Calculated properties

According to r2SCAN+D4, rhombohedral perovskite CsGeBr3 has a lattice constant a of 7.888 Å and a lattice constant c of 9.987 Å. As measured, it has a = 7.905, c = 9.976 Å (powder X-ray diffraction).
At the HSE level, Pd2HfIn (space group Fm-3m) shows a volume of 17.6 Å³/atom.
At the optB86b-vdW level, NaNO2 (space group Imm2, #44) shows an elastic constant C33 of 69.3 GPa, an elastic constant C44 of 14.0 GPa and an elastic constant C66 of 8.4 GPa.
At the vdW-DF3-opt2 level, Zr5Ge3 (space group P63/mcm) shows a volume of 19.6 Å³/atom.
According to rev-vdW-DF2, γ-Ni2SiO4 has an energy of formation of -1.63 eV/atom. In experiments on it, the formation enthalpy is -1390 kJ/mol (powder, 298.15 K).
According to r2SCAN+U, PdCoO2 delafossite has an energy of formation of -1.00 eV/atom.
At the GGA-PBE level, NaYbS2 (space group R-3m) shows a lattice constant a of 3.964 Å and a lattice constant c of 19.891 Å. Experimentally, NaYbS2 (R-3m) has a = 3.895, c = 19.831 Å (rhombohedral alpha-NaFeO2 delafossite, hexagonal setting, X-ray diffraction).
At the revPBE+D3 level, K3B6O10Cl (space group R3m) shows a lattice constant a of 10.161 Å and a lattice constant c of 8.875 Å. Experiment gives K3B6O10Cl (R3m) a = 10.062, c = 8.836 Å (293 K, diffraction).